Calculated properties

With DFT-HSE06, we obtain for In5AsSb4 in I-4 a computed widest gap near the Fermi level of 0.266 eV and a computed gap between filled and empty levels of 0.266 eV.
Calculations on the neutral v(In) defect in tetragonal InGaAl2P4 (indium gallium aluminum phosphide) in P-4m2 (calculated in a cell of 32 atoms) with HISS (remark: doubtful: the moment doesn't fit the electron count, so bands are partly filled on this k-mesh) yield a computed widest gap near the Fermi level of 0.455 eV, a computed gap between filled and empty levels of 0.000 eV, a net spin moment of the cell of 2 μB and a largest spin moment on one atom of 0.454 μB.
Calculations on Br substituting for S (site 3 of 5) in Mg$_{4}$Zn$_{4}$S$_{5}$Te$_{3}$ in P3m1 (1 in 15) with DFT-HSE06 (remark: doubtful) yield a computed widest gap near the Fermi level of 0.443 eV.
In the lab, WS2 (P63/mmc) shows a band gap of 1.35 eV (2H, bulk). With GLLB-SC, we obtain for tungstenite (tungsten disulphide) in P6$_{3}$/mmc a computed widest gap near the Fermi level of 1.547 eV and a computed gap between filled and empty levels of 1.547 eV.
In experiments on Cs2NaCeCl6 (Fm-3m), the optical gap is 3.52 eV (nanostructure, UV-vis absorption). With r2SCAN0, we obtain for double perovskite Cs$_{2}$NaCeCl$_{6}$ (remark: doubtful) a computed widest gap near the Fermi level of 5.978 eV.
Calculations on Ca$_{2}$GeS$_{4}$ in P2$_{1}$ with GW (G0W0 from r2SCAN) yield a computed widest gap near the Fermi level of 4.191 eV and a computed gap between filled and empty levels of 4.191 eV.
Experimentally, undoped Sr3Ti2O7 (layered perovskite, I4/mmm) has a band gap of 3.2 eV. With DFT-HSE06, we obtain for Re substituting for Sr (9-fold site) in Ruddlesden–Popper Sr3Ti2O7 in I4/mmm (1 in 12) a computed widest gap near the Fermi level of 1.796 eV, a computed gap between filled and empty levels of 0.891 eV and a net spin moment of the cell of 1 μB.
Calculations on Hg substituting for Ga in Mg$_{2}$GaSbN$_{4}$ in Pmn2$_{1}$ (1 in 4) with r2SCAN+rVV10 yield a computed widest gap near the Fermi level of 1.190 eV and a computed gap between filled and empty levels of 0.259 eV.
Calculations on Mg2AgGaS4 in I-42m with DFT-r2SCAN yield a computed widest gap near the Fermi level of 2.616 eV and a computed gap between filled and empty levels of 2.616 eV.
Calculations on a neutral Zn-site vacancy (site 2 of 2) in Mg$_{3}$Zn$_{4}$O$_{7}$ in Imm2 (28-atom cell) with RS-DDH yield a computed widest gap near the Fermi level of 1.851 eV, a net spin moment of the cell of 2 μB and a largest spin moment on one atom of 0.458 μB.
With DFT-HSE06, we obtain for Mo substituting for W in calcium tungsten oxide in C2/c (1 in 4) a computed widest gap near the Fermi level of 5.143 eV and a computed gap between filled and empty levels of 5.143 eV.
Calculations on a neutral P-on-S antisite in CaPS3 in R-3 (40-atom cell) with RS-DDH (remark: doubtful) yield a computed widest gap near the Fermi level of 1.954 eV.
Experimentally, LiNbO3 (R3c) has an optical gap of 3.78 eV. With DFT (LDA), we obtain for rhombohedral LN in R3c a computed widest gap near the Fermi level of 3.510 eV and a computed gap between filled and empty levels of 3.510 eV.
Calculations on a neutral Mg-site vacancy in Ca$_{2}$MgSbBi in Cmc2$_{1}$ (30-atom cell) with DFT-HSE06 yield a computed widest gap near the Fermi level of 0.633 eV and a computed gap between filled and empty levels of 0.000 eV.
With DFT-r2SCAN, we obtain for a neutral Ag interstitial in LiCa2AgCl6 in R3 (30-atom cell) (remark: doubtful: the cell isn't fully relaxed) a computed widest gap near the Fermi level of 2.674 eV and a computed gap between filled and empty levels of 0.000 eV.
Calculations on Ba$_{2}$MgAl$_{2}$As$_{4}$ in P-1 with optB88-vdW yield a computed widest gap near the Fermi level of 0.397 eV and a computed gap between filled and empty levels of 0.397 eV.